CsNbO3 (R3m) | LDA | atomic volume 14 Å3/atom; vs observed: CsNbO3 (P21/c): volume 18.67 Å³/atom (diffraction)
ScAg5 (P-62m) | GGA-PBEsol | atomic volume 17 Å3/atom